PBEsol gives PtAg5 (P-62m) a cell volume per atom of 16.3 Å3/atom. HSE06+D3 gives disilicon hexabromide (R-3) (under 3 GPa) a cell volume per atom of 28.5 Å3/atom. Experimentally, SiBr3 (C2/m) at ambient pressure has a volume of 33.76 Å³/atom (173 K, diffraction). r2SCAN gives Zr2TiAu (P4/mmm) a cell volume per atom of 20.0 Å3/atom. PBEsol predicts that VNi5 (Cmmm) has a cell volume per atom of 10.6 Å3/atom. BEEF-vdW gives Cd3BeS2Te2 (R3m) a cell volume per atom of 28.1 Å3/atom. HSE06 gives Ta3W (Immm) a cell volume per atom of 17.5 Å3/atom. HSE06+D3(BJ) gives HfPtS6Zr (P3m1) a cell volume per atom of 19.9 Å3/atom. HSE06 gives Co2NbZn (Fm-3m) (+2.4% equibiaxial strain in (001)) (remark: doubtful) a cell volume per atom of 14.3 Å3/atom. PET-OMAD-S (machine-learned potential) predicts that Cu2GeLi (Fm-3m) has a cell volume per atom of 12.2 Å3/atom. Experimentally, it has a volume of 12.78 Å³/atom (diffraction). PET-MAD-S 1.6 (machine-learned potential) gives ZnSiAs2 (R3m) (+1% biaxial strain in the (11-20) plane) a cell volume per atom of 22.1 Å3/atom. r2SCAN gives Au2PdSn4 (R-3m) a cell volume per atom of 23.0 Å3/atom. PBEsol gives c-Zr3N4 (I-43d) (-1% biaxial strain in the (001) plane) a cell volume per atom of 10.6 Å3/atom. Experiment gives unstrained Zr3N4 (I-43d) a volume of 10.94 Å³/atom (diffraction). PBEsol gives CaCs2Se4Th (P2/m) a cell volume per atom of 33.3 Å3/atom. r2SCAN+D3(BJ) predicts that antimony(III) sulfide (P2_1/c) has a cell volume per atom of 26.1 Å3/atom. In the lab, Sb2S3 (Pnma) shows a volume of 24.37 Å³/atom (diffraction). mBEEF gives AgBa2CCo (P4/mmm) (under 1.5 GPa) a cell volume per atom of 24.4 Å3/atom. MS2 predicts that Sc3Ir2In3 (P-62m) has a cell volume per atom of 19.5 Å3/atom.